Simulation summary

crystal	symmetry	method	volume [Å³/atom]	lab value
HoPt3	Pm-3m	BEEF-vdW	17.7	volume 16.78 Å³/atom (diffraction)
Cr3Si	Pm-3n	rev-vdW-DF2	11.3	volume 11.81 Å³/atom (diffraction)